DFT results

ScAlN2 in P4/mmm, +1.6% biaxial strain in the (100) plane / PET-OMAD-S+D3(BJ) (machine-learned potential) / volume per atom: 9.9 Å³/atom
ordered W0.25Mo0.75Se0.5Te1.5 in Cm / rev-vdW-DF2 / volume per atom: 24.3 Å³/atom
dicopper tin trisulfide in Cm, +1% strain applied along the [100] axis / DFT (r2SCAN) / volume per atom: 20.1 Å³/atom; vs measured: unstrained Cu2SnS3 (Cc): volume 20.11 Å³/atom (diffraction)
SnPbGe2 in Pmm2, -1.6% biaxial strain parallel to (100) / DFT (PBEsol) / volume per atom: 29.6 Å³/atom
KSc2TaO6 in P4mm / RPBE / volume per atom: 13.7 Å³/atom
CuZn in R-3m, +1.5% biaxial strain parallel to (0001) / DFT (PBE) / volume per atom: 13.3 Å³/atom; vs measured: unstrained CuZn (Pm-3m): volume 12.77 Å³/atom (diffraction)
manganese orthotellurate in R-3, -1% strain applied along the [11-20] axis / MACE-MPA-0 (machine-learned potential) / volume per atom: 12.7 Å³/atom; vs measured: unstrained Mn3TeO6 (R-3): volume 12.11 Å³/atom (293 K, diffraction)
HfNbCr2Al2C2 in P3m1 / DFT-LDA / volume per atom: 12.7 Å³/atom
SnGe2N4 in P2_1/m, -1% biaxial strain parallel to (100) / DFT (PBEsol) / volume per atom: 13.6 Å³/atom
CsCl-type RuSi in Pm-3m / BLYP / volume per atom: 13.5 Å³/atom
O3-NaVO2 / SevenNet-l3i5+D3(BJ) (machine-learned potential) (remark: not the ground state) / volume per atom: 10.7 Å³/atom
SnGe9Si2 in P3m1, +2.4% biaxial strain in the (0001) plane / GFN1-xTB (tight binding) / volume per atom: 25.3 Å³/atom
alpha-quartz germanium dioxide / MACE-MPA-0 (machine-learned potential) / volume per atom: 14.4 Å³/atom; vs measured: volume 13.54 Å³/atom (298 K, diffraction)
Zr3ScN in Cmcm / PET-OMat-S (machine-learned potential) / volume per atom: 19.3 Å³/atom
Heusler MnFe2Al in Fm-3m / PET-OMat-S (machine-learned potential) (remark: not the ground state) / volume per atom: 11.5 Å³/atom
ordered Ba0.5Sr0.5HfO3 in P4/mmm, at p = 4.5 GPa / DFT (PBEsol) / volume per atom: 13.9 Å³/atom
Y2Zn3Sb4 in P-43m, at p = 1 GPa / DFT (PBEsol) / volume per atom: 30.8 Å³/atom
CsNaCl2 in Cmcm / DFT (r2SCAN) / volume per atom: 30.8 Å³/atom
pyrochlore bismuth stannate, -1% strain applied along the [001] axis / DFT (PBE) / volume per atom: 14.1 Å³/atom
Bi2TaSbO8 in Cm, +0.75% biaxial strain parallel to (010) / SevenNet-0 (machine-learned potential) / volume per atom: 14.3 Å³/atom
ordered HgSe0.5Te0.5 in P3m1, +1% strain applied along the [11-20] axis / DFT (PBEsol) / volume per atom: 31.7 Å³/atom
Hf3CN2 in C2/m / SevenNet-0 (machine-learned potential) / volume per atom: 12.0 Å³/atom
Ru7Rh3 in P3m1 / PET-OMat-S (machine-learned potential) / volume per atom: 13.9 Å³/atom
ZnPbS2 in P4/nmm, at p = 2 GPa / r2SCAN+rVV10 / volume per atom: 23.0 Å³/atom